DFT results

Within DFT-HSE06, orthorhombic DyNi(SO₄)(OH)₃ [Pnma] (remark: 4f levels left out) is found to have a theoretical minimum vertical gap between the valence and conduction bands of 5.70 eV.
Within DFT-HSE06, orthorhombic barium sulfate [Cmcm] is found to have a theoretical minimum vertical gap between the valence and conduction bands of 7.56 eV and a theoretical band gap with SOC of 7.47 eV.
Within r²SCAN+U, rhombohedral Ba₂Ta₃WO₁₂ [R3̄m] is found to have a theoretical minimum vertical gap between the valence and conduction bands of 1.88 eV and a theoretical band gap with SOC of 1.63 eV.
CH5SeSBr3 [P1] was studied in DFT-HSE06, where its theoretical minimum vertical gap between the valence and conduction bands equals 0.99 eV and its theoretical band gap with SOC equals 0.93 eV.
trigonal CsLaSnBr₆ [P312] was studied in DFT-HSE06, where its theoretical minimum vertical gap between the valence and conduction bands equals 4.10 eV, its theoretical band gap with SOC equals 3.90 eV and its theoretical spin-orbit-corrected direct band-gap energy equals 3.90 eV.
CaMn2AsN [Cmcm] was studied in DFT-HSE06, where its theoretical minimum vertical gap between the valence and conduction bands equals 1.58 eV.
BaRhF6 [R-3] was studied in DFT-HSE06, where its theoretical minimum vertical gap between the valence and conduction bands equals 2.32 eV.
Experiment gives NdGaO3 (Pnma) a smallest direct gap of 6.29 eV (generalized ellipsometry). Within DFT-HSE06, NdGaO3 [Pnma] (remark: 4f levels left out) is found to have a theoretical minimum vertical gap between the valence and conduction bands of 5.67 eV.
Within DFT-HSE06, cubic CeAc₂CrO₆ [Fm3̄m] is found to have a theoretical minimum vertical gap between the valence and conduction bands of 0.98 eV.
Within DFT-HSE06, monoclinic EuPt₂(SO₄)₄ [C2/m] is found to have a theoretical minimum vertical gap between the valence and conduction bands of 0.17 eV.
cubic Ca₄P₂Te [Fd3̄m] was studied in r²SCAN+rVV10, where its theoretical minimum vertical gap between the valence and conduction bands equals 1.84 eV and its theoretical band gap with SOC equals 1.84 eV.
Experiment gives K2SbCl3F2 (phase not stated) an optical gap of 4.01 eV. K2SbCl3F2 [P212121] was studied in DFT-HSE06, where its theoretical minimum vertical gap between the valence and conduction bands equals 5.23 eV, its theoretical band gap with SOC equals 5.08 eV and its theoretical spin-orbit-corrected direct band-gap energy equals 5.10 eV.